Computed values

When CuAu-ordered InAlAs2 in P-4m2 is calculated with HSE06, the calculated minimum direct band gap is 1.46 eV.
When ytterbium chloride (YbCl₂) in Pbca, orthorhombic is calculated with HSE06, the calculated minimum direct band gap is 3.53 eV and the calculated band-gap energy (incl. SOC) is 2.91 eV.
When potassium copper oxide (K₂CuO₂) in Immm, orthorhombic is calculated with r2SCAN, the calculated minimum direct band gap is 1.37 eV.
When CaFe2O4 in Pnma is calculated with r2SCAN+U, the calculated minimum direct band gap is 1.89 eV. As measured, it has a band gap of 1.9 eV (p-type).
We ran HSE06 on Cs3YF6 in R-3c and found that its calculated minimum direct band gap is 8.24 eV.
When SrTa2O6 in P4/mmm is calculated with HSE06, the calculated minimum direct band gap is 4.25 eV, the D_calc is 7.39 g/cm³ and the energy relative to the most stable decomposition products is 22 meV/atom. In experiments on SrTa2O6 (orthorhombic, Pnma), the band gap is 4.4 eV.
When CsPF₆ in Pa3̄, cubic is calculated with r2SCAN0, the calculated minimum direct band gap is 11.54 eV, the D_calc is 3.47 g/cm³ and the energy relative to the most stable decomposition products is -246 meV/atom.
When cesium rubidium telluride (CsRbTe) in P6̄2m, hexagonal is calculated with HSE06, the calculated minimum direct band gap is 2.43 eV.
When strontium iron oxide (Sr₃Fe₂O₈) in R3̄m, rhombohedral is calculated with r2SCAN, the calculated minimum direct band gap is 0.57 eV.
We ran HSE06 on Ba2PmNbO6 in I4/m (remark: 4f levels left out) and found that its calculated minimum direct band gap is 4.70 eV.
We ran HSE06 on lithium niobium fluoride (LiNbF₆) in R3̄, rhombohedral and found that its calculated minimum direct band gap is 7.65 eV.
When NaHfON in P2₁/m, monoclinic is calculated with HSE06, the calculated minimum direct band gap is 4.31 eV.
We ran HSE06 on Cs2Li4Te2Se in I4/mmm and found that its calculated minimum direct band gap is 3.08 eV.
When iron gold fluoride (FeAuF₆) in P1̄, triclinic is calculated with r2SCAN+U, the calculated minimum direct band gap is 1.57 eV.
When FeS in P321 is calculated with HSE06, the calculated minimum direct band gap is 2.62 eV and the D_calc is 4.51 g/cm³. Experimentally, FeS (P-62c) has a band gap of 0.1 eV (p-type). Experimentally, FeS (troilite, P-62c) has a density of 4.83 g/cm³ (at STP).
We ran HSE06 on BaCuTeF in P4/nmm, tetragonal and found that its calculated minimum direct band gap is 1.94 eV. Experimentally, it has a band gap of 2.3 eV.
We ran r2SCAN+U on iron molybdenum oxide (FeMoO₅) in P1̄, triclinic and found that its calculated minimum direct band gap is 1.06 eV.
We ran HSE06 on chalcopyrite BeSiN₂ in I4̄2d, tetragonal and found that its calculated minimum direct band gap is 4.87 eV and its D_calc is 3.27 g/cm³. Measurements on BeSiN2 (wurtzite, P63mc) find a density of 3.24 g/cm³ (X-ray density).
When orthorhombic perovskite KHgF₃ is calculated with HSE06, the calculated minimum direct band gap is 2.83 eV.
We ran HSE06 on Ba₂CdO₂S in R3m, rhombohedral and found that its calculated minimum direct band gap is 3.45 eV.
We ran r2SCANh on lutetium zinc titanium oxide (Lu₂ZnTiO₆) in P2₁/c, monoclinic and found that its calculated minimum direct band gap is 4.43 eV, its D_calc is 8.45 g/cm³ and its energy relative to the most stable decomposition products is 23 meV/atom.
When double perovskite Pb₂MgTeO₆ in R3̄, rhombohedral is calculated with PBE, the calculated minimum direct band gap is 2.55 eV.
When BaSiO3 in P21 is calculated with PBE0, the calculated minimum direct band gap is 7.13 eV, the D_calc is 4.26 g/cm³ and the energy relative to the most stable decomposition products is 29 meV/atom. When BaSiO3 (orthorhombic, P212121) is measured, the density is 4.399 g/cm³ (298 K).
When ilmenite-type LiAsO₃ is calculated with HSE06, the calculated minimum direct band gap is 6.06 eV.